Simulation summary

B1 magnesia (ε_biax = -2.4% in the (111) plane) was studied in LAK, where its V/N equals 8.9 Å³/atom. In experiments on unstrained MgO (Fm-3m), the volume is 9.35 Å³/atom (300 K, diffraction).
α-LiFeO2-type lithium indium oxide (ε_biax = -1% in the (001) plane) was studied in PBE+D3, where its V/N equals 11.1 Å³/atom.
Within PET-OMAD-S (machine-learned potential), Na3Li3Sb2 (sodium lithium antimonide) (P-6m2, no. 187) (remark: doubtful: the cell and its end members may not have kept one structure) is found to have a formation energy referenced to the P63/mmc phases of Na3Sb and Li3Sb of 59.29 meV per atom.
Within DFT (PBEsol), RbN3 (rubidium azide) (P4/mmm, no. 123) (ε_biax = +1.5% in the (100) plane) is found to have a frequency of the lowest Γ-point optical mode (negative values denote imaginary frequencies) of 93.02 cm⁻¹.